First-principles data

* SrMgTi<sub>2</sub>SnO<sub>8</sub> in Cm: r²SCAN calculated E<sub>g</sub> (direct) 3.477 eV
* In2Ga3BP6 in Pmm2, on the lattice of In2Ga3BAs6: HSE calculated E<sub>g</sub> (direct) 1.111 eV
* NaLi2AsBr6 in R-3: GGA-PBEsol calculated E<sub>g</sub> (direct) 3.183 eV
* 3R-WSe2 in R3m, +1% biaxial strain in the (0001) plane: HSE06+D3(BJ) calculated E<sub>g</sub> (direct) 2.110 eV, strain energy 3.006 meV per atom, average in-plane stress (tensile positive) 2.627 GPa; vs expt.: unstrained WSe2 (2H, P63/mmc): smallest direct gap = 1.78 eV (single crystal, 117 K, A exciton series limit, n = 2 to 5, thickness above 200 nm, exciton absorption series)
* Li<sub>3</sub>Cl<sub>2</sub>At in Imm2, -2.4% biaxial strain in the (001) plane: GGA-PBEsol calculated E<sub>g</sub> (direct) 3.068 eV
* ScInN<sub>2</sub> in P2/m: SCAN calculated E<sub>g</sub> (direct) 2.030 eV
* HfZrO4 in Pmmn, +2.25% shear strain between [010] and [100]: r²SCAN calculated E<sub>g</sub> (direct) 4.735 eV
* chalcopyrite AgAlSe<sub>2</sub>, +1% uniaxial strain along [100]: r²SCAN calculated E<sub>g</sub> (direct) 1.781 eV; vs expt.: unstrained AgAlSe2 (chalcopyrite, I-42d): band gap = 2.55 eV
* Ga<sub>5</sub>Sb<sub>3</sub>Te<sub>3</sub> in Pmm2, on the lattice of Al5Sb3Te3: mBJ calculated E<sub>g</sub> (direct) 0.636 eV
* Al<sub>3</sub>N<sub>2</sub>P in P31m, on the lattice of Ga3N2P: vdW-DF3-opt1 calculated E<sub>g</sub> (direct) 1.226 eV
* CsK<sub>3</sub>Zn<sub>2</sub>Se<sub>4</sub> in Cm: HSE calculated E<sub>g</sub> (direct) 3.129 eV, directionally averaged hole effective mass (harmonic mean) 1.578 mₑ
* PbHg<sub>3</sub>Se<sub>2</sub>Te<sub>2</sub> in Cm: PBEsol0 calculated E<sub>g</sub> (direct) 1.392 eV
* Cu<sub>3</sub>AsS<sub>4</sub> in P-43m, +3% biaxial strain in the (111) plane, other dimensions held: HSE (remark: doubtful) calculated E<sub>g</sub> (direct) 0.757 eV; vs expt.: unstrained Cu3AsS4 (Pmn21): smallest direct gap = 1.44 eV (optical and photocurrent spectra)
* Rb2CsKAg4S4 in C2/m, -1% biaxial strain in the (100) plane: evGW0@r2SCAN calculated E<sub>g</sub> (direct) 1.226 eV
* MgCd<sub>2</sub>HgTe<sub>4</sub> in P-42m, at 4 GPa: HISS calculated E<sub>g</sub> (direct) 2.044 eV
* CsRb<sub>2</sub>Na<sub>3</sub>Bi<sub>2</sub> in R-3m: HSE calculated E<sub>g</sub> (direct) 0.531 eV
* AgHfNbO<sub>5</sub> in C2/c: GW (G₀W₀@r2SCAN) calculated E<sub>g</sub> (direct) 4.094 eV
* BiCuOTe in P4/nmm: HSE calculated E<sub>g</sub> (direct) 0.756 eV
* CaHfIrAl in F-43m: r²SCAN calculated E<sub>g</sub> (direct) 1.891 eV
* Bi<sub>2</sub>GeO<sub>5</sub> in Cmc2<sub>1</sub>: TM calculated E<sub>g</sub> (direct) 2.689 eV; vs expt.: Bi2GeO5 (orthorhombic, Cmc21): optical gap = 3.35 eV (powder, nanostructure, from absorption edge near 370 nm, nanosheet microflowers, UV-vis diffuse reflectance)
* SnCaF<sub>4</sub> in P4/mmm: LDA (VWN) calculated E<sub>g</sub> (direct) 3.792 eV
* KAuO<sub>2</sub> in Cmcm: GGA-PBEsol calculated E<sub>g</sub> (direct) 1.914 eV
* K<sub>2</sub>HfI<sub>6</sub> in R-3: rVV10 calculated E<sub>g</sub> (direct) 2.096 eV
* CsK2ScP2O8 in P-3m1, -2.4% uniaxial strain along [11-20]: HSEsol calculated E<sub>g</sub> (direct) 6.530 eV, strain energy 3.559 meV per atom, uniaxial stress (tension positive) -3.244 GPa
* monoclinic Ga<sub>2</sub>S<sub>3</sub>, at 2 GPa: HSE calculated E<sub>g</sub> (direct) 3.054 eV; vs expt.: Ga2S3 (Cc) at ambient pressure: band gap = 3.4 eV
* NaGaSe<sub>2</sub>O<sub>8</sub> in C2/m: HSE calculated E<sub>g</sub> (direct) 5.088 eV, Voigt–Reuss–Hill shear modulus 27.32 GPa, Hill Young's modulus E<sub>H</sub> 65.83 GPa, VRH Poisson's ratio 0.205, longitudinal sound velocity v<sub>l</sub> (polycrystalline) 4.354 km s⁻¹, speed of sound (shear waves, polycrystal) 2.653 km s⁻¹
* B<sub>6</sub>Si in R-3m: HISS (remark: doubtful) calculated E<sub>g</sub> (direct) 0.429 eV; vs expt.: B6Si (Pnnm): band gap = 0.5 eV (approximate)
* Mg<sub>2</sub>ZnAs<sub>2</sub> in P3m1, -2.25% biaxial strain in the (0001) plane, other dimensions held: HSE12s calculated E<sub>g</sub> (direct) 1.889 eV
* InAlN<sub>2</sub> in P3m1: TASK calculated E<sub>g</sub> (direct) 1.502 eV; vs expt.: Al0.5In0.5N (alloy, wurtzite, P63mc): optical gap = 2.56 eV (film, sputtered on sapphire, degenerate n-type 10^20-10^21 cm-3, Burstein-Moss shifted)
* cubic perovskite KTaO<sub>3</sub>, started as Pm-3m: HSE calculated E<sub>g</sub> (direct) 4.173 eV; vs expt.: smallest direct gap = 4.15 eV (295 K, spectroscopic ellipsometry)
* TeSe<sub>3</sub>O in P1, -1% biaxial strain in the (010) plane: r2SCAN50 calculated E<sub>g</sub> (direct) 4.654 eV
* RbKSe<sub>6</sub>At<sub>2</sub> in R3: PBE0 calculated E<sub>g</sub> (direct) 2.873 eV